DFT-r2SCAN gives InSc2Mg (Cmcm, #63) a cell parameter a of 6.751 angstrom, a unit cell dimension b of 10.43 angstrom and a c-axis length of 5.094 angstrom.
DFT-HSE06 gives MoVSi2Ge2 (Aem2, #39) a bulk modulus B of 191 GPa.
DFT-r2SCAN predicts that a neutral Sc vacancy (next to 3 As, 1 Sb and 2 Te) in Sc6Sb2As3Te (C2/m) (36-atom cell) has a mean outward displacement of first-shell atoms from the defect site of 0.020 angstrom and a largest host-atom relaxation distance of 0.072 angstrom.
DFT-r2SCAN predicts that a sheet of BiSbTe2Se has a hole eff. mass (directional harmonic avg.) of 0.419 mₑ and an enthalpy of mixing from the two-dimensional end members BiSbTe3 and BiSbSe3 of the same structure type of 17.80 meV/atom.
LAK gives a free-standing 2D crystal of CrS2 (R3m, #160) (number of layers: 4) (remark: doubtful) an E_vac − E_VBM of 5.75 eV.
DFT (LDA) predicts that a neutral Ge-site vacancy (site 5 of 13) in SnGe13 (Cm, #8) (42-site supercell, μ_Ge at the Ge-rich limit) (remark: doubtful: it includes the strain energy of another functional's geometry) has a formation energy of 2.85 eV.
DFT-HSE06 predicts that P substituting for C (site 3 of 3) in Ti3VAl2C2 (P-3m1) (25% P) has a density of electronic states g(E) within roughly 0.4 eV on either side of the Fermi level of 0.349 states/eV per atom.
LAK gives Pt3Li4Si (R32, #155) a density of electronic states g(E) within roughly 0.4 eV on either side of the Fermi level of 0.236 states/eV per atom.
SevenNet-0 (machine-learned potential) predicts that CuSnSbSe3 (P21/m) (remark: doubtful: it relaxed to a cell whose proportions differ from the given one's by over 8%) has a mean atomic volume of 26.0 Å^3/atom.
DFT-PBEsol predicts that a (11-20) film of CaNiSi2 (about 8 Å thick (on the ordered crystal's own axes)) has a cell parameter a of 6.666 angstrom, a unit cell dimension b of 10.50 angstrom, an average nearest-neighbor distance of 2.453 angstrom and a height difference Δz between the highest and lowest atoms of 5.980 angstrom.
DFT-HSE06 predicts that the (100) surface of RuIn3 (Pnma) (10.9 Å film) (remark: doubtful: it includes the strain energy of another functional's geometry) has a surface formation energy of 1.30 J/m².
DFT-r2SCAN gives a C dopant on a N site in Y5N (R-3m, #166) (substitution level 1/4) a substitution energy E_sub of 2.21 eV.
DFT-r2SCAN gives a neutral Sb vacancy in BaFe4Sb12 (Im-3) (34-atom cell, from the pure elements) (remark: doubtful) a formation energy of 1.90 eV.
DFT (LDA) gives GeSiS3 (P21/c) (remark: doubtful: it includes the strain energy of another functional's geometry) a ΔHf of -0.57 eV/atom.
DFT-HSE06 gives a Se dopant on an O site in Mg2SiO4 (I-42d, #122) (substitution level 1/24) a cell parameter a of 7.050 angstrom, a c-axis length of 6.587 angstrom, a mean dopant–nearest-neighbour distance of 2.224 angstrom and a volume change per atom of 4.032 %.
optB88-vdW predicts that the (11-20) surface of GaAl5 (P-6m2) (7.1 Å film) (remark: doubtful) has a density of electronic states g(E) within roughly 0.2 eV on either side of the Fermi level of 0.561 states/eV per atom.
DFT-PBEsol gives CuRhHf4 (P4/mmm, #123) a density of electronic states g(E) within roughly 0.2 eV on either side of the Fermi level of 0.587 states/eV per atom, a GH of 61.85 GPa, a Young's modulus (Voigt–Reuss–Hill average) of 162.2 GPa, an elastic stiffness coefficient c11 of 221.8 GPa, an elastic stiffness coefficient c12 of 104.3 GPa and an elastic stiffness coefficient c13 of 112.5 GPa.
r2SCAN+D3(BJ) predicts that Sc8Se6Te3S3 (P2/m, #10) has a hole eff. mass (directional harmonic avg.) of 0.367 mₑ and an enthalpy of mixing ΔH_mix from the R-3m end members Sc4Se3Te3 and Sc4Se3S3 of 21.45 meV/atom.
MGGAC gives PdCa2H4(100) surface (I4/mmm, #139) (3.5-Å-thick slab) an E_vac − E_VBM of 4.39 eV.
DFT-r2SCAN predicts that a neutral Sc-site vacancy (15-fold site) in Sn3Sc5 (P6_3/mcm, #193) (32-site supercell, μ_Sn at the Sn-rich limit) has a formation energy of 1.71 eV.
DFT-PBEsol predicts that Al2EuGe2 (P-3m1, #164) has a density of electronic states g(E) within roughly 0.4 eV on either side of the Fermi level of 1.442 states/eV per atom, a near-EF spin polarization of 90.06 % and a largest local spin magnetic moment μ_spin of 6.513 μB.
DFT-PBEsol gives ZrLa2SrO6 (R3, #146) a GH of 47.33 GPa, a Young's modulus (Voigt–Reuss–Hill average) of 124.2 GPa, an elastic stiffness coefficient c11 of 222.8 GPa and an elastic stiffness coefficient c12 of 121.0 GPa.
PET-MAD-S 1.6+D3(BJ) (machine-learned potential) gives Rb2TeCl6 (I4/m, #87) a ΔHf of -1.57 eV/atom. As measured, Rb2TeCl6 (Fm-3m) has a formation enthalpy of -1231 kJ/mol (powder, 298 K, solution calorimetry in hydrochloric acid).
r2SCAN+rVV10 gives a free-standing 2D crystal of Sb2S3 (P2_1/m, #11) (number of layers: 2) an E_vac − E_VBM of 5.25 eV.